First-principles data

MACE-MPA-0 (machine-learned potential) predicts that C54 TiSi₂ (-1.2% uniaxial strain along [100]) has a mean atomic volume of 14 A^3/atom. When unstrained TiSi2 (Fddd) is measured, the volume is 14.14 Å³/atom (diffraction).